Simulation summary

According to LDA, SnGeO2 [P4/nmm] (+1.5% biaxial strain in the (001) plane) has a volume of 15.2 Å³/atom. According to rev-vdW-DF2, cubic GeSe has a volume of 23.1 Å³/atom. When GeSe (Pnma) is measured, the volume is 22.57 Å³/atom (diffraction). At the PET-OMat-S (machine-learned potential) level, AgLiTe [Pnma, #62] (remark: without LO-TO splitting) shows a top optical phonon of 311 cm-1. At the r2SCAN level, CoZrNi2Si4 [Pm, #6] (on the lattice of CoPtNi2Si4) shows a calculated band gap of 0.00 eV. According to GW (G0W0@PBE), WMoSe4 [P-6m2] (at 4 GPa) has a calculated smallest direct gap of 1.819 eV. In the lab, WMoSe4 (alloy, P63/mmc) at ambient pressure shows a smallest direct gap of 1.56 eV (optical absorption at room temperature). According to PBEsol, a 2D sheet of CrPCl (+2% uniaxial strain in its plane, at right angles to a shortest lattice vector) has a net moment of 0.67 μB/atom. According to rev-vdW-DF2, ordered Sn0.5Ge0.5Se [Cmc2_1, #36] has a lattice constant a of 5.855 Å, a lattice constant b of 5.897 Å, a lattice constant c of 11.90 Å, a density of 5.647 g/cm³, a mean distance to the nearest neighbour of 2.687 Å and a shortest distance from Se to its first shell of neighbours of 2.617 Å. According to SevenNet-l3i5+D3(BJ) (machine-learned potential), GaAlN2 [P3m1] has a bulk modulus of 191 GPa. At the PBE level, TiAg [Pm-3m, #221] (on the lattice of LuAg) shows a density of states within about 0.2 eV of the Fermi level of 1.242 states/eV per atom, a mean Fermi velocity of 2.671 10⁵ m/s, a spin polarisation near the Fermi level of 24.30 %, a shear modulus (Hill average) of 9.82 GPa, a Young's modulus (Hill average) of 25.50 GPa and an elastic constant C11 of 23.10 GPa. According to r2SCAN, zinc-blende Si0.5Ge0.5 has a volume of 21.3 Å³/atom. According to PBEsol, Ru5Pt [P-6m2] has a volume of 13.6 Å³/atom. At the PBE level, GeSc2Te4 [I-4m2, #119] shows an energy of formation of -0.81 eV/atom. According to PBE+U, KNaNiF4 [P4/mmm, #123] has a largest spin moment on one atom of 1.820 μB. At the TPSS level, cubic perovskite SrZrO3 (+1% biaxial strain in the (111) plane) shows a calculated band gap of 3.30 eV. At the LDA level, YNi2Al3 [P6/mmm] (remark: doubtful: it includes the strain energy of another functional's geometry) shows an energy of formation of -0.69 eV/atom. At the PBE+U level, Cs2FeP2O7 [Cc, #9] shows a net moment of 0.00 μB/atom. According to PBE, Pb2TiRuO6 [Pmm2, #25] (-1.6% biaxial strain in the (001) plane) has a lattice constant a of 3.892 Å, a lattice constant b of 7.892 Å, a lattice constant c of 4.068 Å, a density of 8.762 g/cm³, a mean distance to the nearest neighbour of 2.059 Å and a shortest distance from Pb to its first shell of neighbours of 2.576 Å. According to PET-MAD-S 1.6 (machine-learned potential), PdPtSbCd [P3m1] has a bulk modulus of 109 GPa. At the PET-OMat-S (machine-learned potential) level, PtNi6CuAl8 [Pmmm, #47] (-0.5% uniaxial strain along [001]) shows a volume of 12.5 Å³/atom. According to PBE, rock-salt ZrN [Fm-3m, #225] has a volume of 12.1 Å³/atom. As measured, it has a volume of 11.99 Å³/atom (diffraction). At the LDA level, GeBr4 [P-43m, #215] (+4.5% biaxial strain in the (001) plane) shows a volume of 33.7 Å³/atom. Experiment gives unstrained GeBr4 (P21/c) a volume of 34.68 Å³/atom (93 K, diffraction). According to r2SCAN, ordered PtSi0.5Ge0.5 [Pmc2_1, #26] (on the lattice of Ni2SiGe) has a density of states within about 0.2 eV of the Fermi level of 0.186 states/eV per atom. At the MACE-MPA-0 (machine-learned potential) level, ScGaAl2O6 [R3, #146] (remark: without LO-TO splitting) shows a top optical phonon of 686 cm-1. According to SevenNet-0 (machine-learned potential), T1-phase NaNbO3 [Cmcm, #63] has an energy relative to the R3c structure of 10.99 meV/atom.